crystal	symmetry	case	expt.	method	result
cubic ZnO	F-43m	under 6 GPa	ZnO (P63mc) at ambient pressure: shear modulus = 45.6 GPa (polycrystal, 298 K, density 5700 kg/m3, read from graph), Young's modulus = 123.5 GPa (ceramic, pore-free)	DFT-PBEsol	shear modulus (Hill average) 33.39 GPa; Young's modulus (Hill average) 94.13 GPa; elastic constant C11 193.2 GPa; elastic constant C12 163.2 GPa; elastic constant C44 56.67 GPa
tetragonal Pb$_{2}$SnSSe$_{2}$	I4mm	-	-	DFT-PBEsol	shear modulus (Hill average) 29.99 GPa; Young's modulus (Hill average) 76.25 GPa; elastic constant C11 94.60 GPa; elastic constant C12 58.85 GPa; elastic constant C13 12.71 GPa; elastic constant C33 142.1 GPa
antifluorite Na2Se	Fm-3m	-2% biaxial strain in the (110) plane	-	DFT-PBEsol	shear modulus (Hill average) 15.59 GPa; Young's modulus (Hill average) 39.47 GPa; energy relative to the unstrained cell 3.437 meV/atom; mean in-plane stress, positive in tension -1.076 GPa; Poisson's ratio (Hill average) 0.266
monoclinic TlBiTe$_{2}$	C2/m	-	-	PET-OMAD-S (machine-learned potential)	shear modulus (Hill average) 17.59 GPa; Young's modulus (Hill average) 44.52 GPa; highest zone-centre vibration of the computed cell 112.4 cm⁻¹; Poisson's ratio (Hill average) 0.266; longitudinal speed of sound in a polycrystal 2.582 km/s; transverse speed of sound in a polycrystal 1.459 km/s
CsCl	F-43m	-	CsCl (CsCl type, Pm-3m): longitudinal speed of sound = 2.82 km/s (286 K, Hill average from single-crystal constants, ultrasonic pulse); CsCl (Pm-3m): shear modulus = 10 GPa, Young's modulus = 25 GPa; CsCl (cubic, Pm-3m): Poisson's ratio = 0.27 (293 K, polycrystal average from single-crystal data)	DFT-PBEsol	shear modulus (Hill average) 1.00 GPa; Young's modulus (Hill average) 2.90 GPa; energy relative to the CsCl type structure 86.47 meV/atom; Poisson's ratio (Hill average) 0.450; longitudinal speed of sound in a polycrystal 2.095 km/s
wurtzite BAs	P63mc	-	BAs (cubic, F-43m): Young's modulus = 388 GPa (single crystal); BAs (zinc blende, F-43m): shear modulus = 128 GPa (single crystal, from measured elastic constants)	PET-OMAD-S (machine-learned potential)	shear modulus (Hill average) 105.8 GPa; Young's modulus (Hill average) 253.8 GPa; elastic constant C11 293.5 GPa; elastic constant C12 81.54 GPa; elastic constant C13 42.99 GPa; elastic constant C33 347.2 GPa
cristobalite-type BPO$_{4}$	I-4	under 16 GPa	-	DFT-PBEsol	shear modulus (Hill average) 76.91 GPa; Young's modulus (Hill average) 190.3 GPa; elastic constant C11 205.3 GPa; elastic constant C12 13.75 GPa; elastic constant C13 126.0 GPa
monoclinic Nb$_{2}$AsP$_{3}$	Cm	-	-	DFT-PBEsol	shear modulus (Hill average) 106.2 GPa; Young's modulus (Hill average) 260.4 GPa; highest zone-centre vibration of the computed cell 394.2 cm⁻¹; energy of mixing from NbAs2 and NbP2 in the C2/m structure 10.45 meV/atom; Poisson's ratio (Hill average) 0.226; longitudinal speed of sound in a polycrystal 7.038 km/s
orthorhombic Ga$_{3}$PSb$_{2}$	Imm2	-	-	DFT-PBEsol	shear modulus (Hill average) 36.67 GPa; Young's modulus (Hill average) 91.53 GPa; Poisson's ratio (Hill average) 0.248; Vickers hardness (empirical estimate) 5.537 GPa; longitudinal speed of sound in a polycrystal 4.557 km/s; transverse speed of sound in a polycrystal 2.638 km/s
rhombohedral MgZnSe$_{2}$	R-3m	-	-	DFT-PBE	shear modulus (Hill average) 42.79 GPa; Young's modulus (Hill average) 105.8 GPa; elastic constant C12 37.92 GPa; elastic constant C13 39.68 GPa; elastic constant C33 118.3 GPa
rhombohedral TiSiC$_{2}$	R3m	+2% uniaxial deformation along [1-100]	-	DFT-PBEsol	shear modulus (Hill average) 67.46 GPa; Young's modulus (Hill average) 180.1 GPa; energy relative to the unstrained cell 4.074 meV/atom; uniaxial stress, positive in tension 5.767 GPa; Poisson's ratio (Hill average) 0.335
wurtzite ZnS	-	under 7.5 GPa	ZnS (P63mc) at ambient pressure: shear modulus = 33.3 GPa (single crystal), Young's modulus = 87.3 GPa (single crystal), C11 = 124 GPa (single crystal, ultrasonic), C12 = 59 GPa (single crystal, ultrasonic), C13 = 50.9 GPa, C33 = 140 GPa (single crystal, ultrasonic)	PET-OMAD-S (machine-learned potential)	shear modulus (Hill average) 32.98 GPa; Young's modulus (Hill average) 89.91 GPa; elastic constant C11 156.3 GPa; elastic constant C12 93.01 GPa; elastic constant C13 75.21 GPa; elastic constant C33 185.9 GPa
L12 Ag3Au	Pm-3m	-	-	PET-OMAD-S (machine-learned potential)	shear modulus (Hill average) 41.59 GPa; Young's modulus (Hill average) 112.1 GPa; highest zone-centre vibration of the computed cell 168.9 cm⁻¹; energy of mixing from Au and Ag in the Fm-3m structure -40.57 meV/atom; Poisson's ratio (Hill average) 0.348; longitudinal speed of sound in a polycrystal 3.705 km/s
cubic MgZn$_{3}$S$_{4}$	P-43m	-	-	DFT-PBEsol	shear modulus (Hill average) 27.78 GPa; Young's modulus (Hill average) 73.86 GPa; highest zone-centre vibration of the computed cell 363.8 cm⁻¹; energy of mixing from ZnS and MgS in the F-43m structure 11.36 meV/atom; Poisson's ratio (Hill average) 0.329; longitudinal speed of sound in a polycrystal 5.496 km/s
trigonal InGaAlN$_{3}$	P3m1	-	-	DFT-PBEsol	shear modulus (Hill average) 81.97 GPa; Young's modulus (Hill average) 211.7 GPa; elastic constant C11 298.8 GPa; elastic constant C12 106.8 GPa; elastic constant C13 88.01 GPa
Mg2TeSe	Cm	-	-	PET-OMAD-S (machine-learned potential)	shear modulus (Hill average) 12.13 GPa; Young's modulus (Hill average) 32.93 GPa; highest zone-centre vibration of the computed cell 288.1 cm⁻¹; energy of mixing from MgTe and MgSe in the P63mc structure 16.9 meV/atom; Poisson's ratio (Hill average) 0.357; longitudinal speed of sound in a polycrystal 3.905 km/s